Simulation summary

Formula & Space group & System & Method & Remark & Result & experimental value \\
\hline
MoCu2Al & #216 & lattice parameters set to NiCu2Al values & RPBE & doubtful & largest local magnetic moment (spin contribution) 0.888 μB & - \\
indium monosulfide & #194 & - & rev-vdW-DF2 & - & GH 15.93 GPa; modulus of elasticity (Hill average) 40.70 GPa; c11 71.07 GPa; c12 24.02 GPa; c13 15.20 GPa & - \\
BaFeCoAs2 & #119 & biaxially strained by +2% in the (001) plane, cell otherwise fixed & DFT (PBE) & - & mean NN distance 2.569 angstrom; shortest Fe–neighbor distance in the first coordination shell 2.345 angstrom; longest Fe–neighbour distance in the first coordination sphere 2.345 angstrom & - \\
InGaAl2O6 & #146 & - & PBE+D3(BJ) & - & volume 10 Å3/atom & - \\
Sn2Ge5Si & #5 & - & SevenNet-l3i5+D3(BJ) (machine-learned potential) & - & volume 25 Å3/atom & - \\
rock-salt rubidium iodide & - & at 3 GPa & GW (G0W0@PBE) & - & theoretical Eg (direct) 6.214 eV & RbI (rocksalt, Fm-3m) at ambient pressure: band gap 6.1 eV \\
Al5P2As2Sb & I-4m2 & - & PET-OMAD-S+D3(BJ) (machine-learned potential) & - & frequency of the lowest Γ-point optical mode (negative values denote imaginary frequencies) 57.88 cm^-1 & - \\
InAsAl2N4 & #111 & - & PW91 & - & N(E) within ~0.2 eV of EF 0.115 states/eV per atom & - \\
Ge3As4 & #159 & - & MACE-MPA-0 (machine-learned potential) & - & B0 39 GPa & - \\
BST50 & #123 & -1% strain applied along the [110] axis & DFT (PBE) & - & mean transverse strain ε_trans 0.270 % & - \\
zinc-blende SnGe & - & (001) plane strained biaxially by -3% & DFT-LDA & - & volume 26 Å3/atom & - \\
GeSi2N4 & #6 & uniaxial ε_[100] = +1.5%, ε⊥ = 0 & PET-OMAD-S (machine-learned potential) & - & strain-induced change in total energy 2.714 meV atom⁻¹; stress along the uniaxial loading direction (positive for tension) 5.158 GPa & - \\
manganese(II) sulfide & #36 & - & DFT (PBE) & - & volume 21 Å3/atom & MnS (F-43m): volume 21.95 Å³/atom (diffraction) \\
chromium disilicide & #225 & - & PET-OMat-S (machine-learned potential) & - & volume 15 Å3/atom & CrSi2 (P6422): volume 12.02 Å³/atom (diffraction) \\
Ru2Cl5Br & Amm2 & +1.5% biaxial strain in the (001) plane & PBE+D3(BJ) & - & longest Br–neighbour distance in the first coordination sphere 2.484 angstrom; εzz (z normal to the (001) plane) -0.818 % & - \\
Hf2SnSe6 & #71 & at 4 GPa & DFT (PBE) & - & lattice constant a 4.835 angstrom; lattice parameter b 6.720 angstrom; unit cell dimension c 12.87 angstrom; crystal density 7.538 g/cm³; mean NN distance 2.751 angstrom; shortest Se–neighbor distance in the first coordination shell 2.674 angstrom & - \\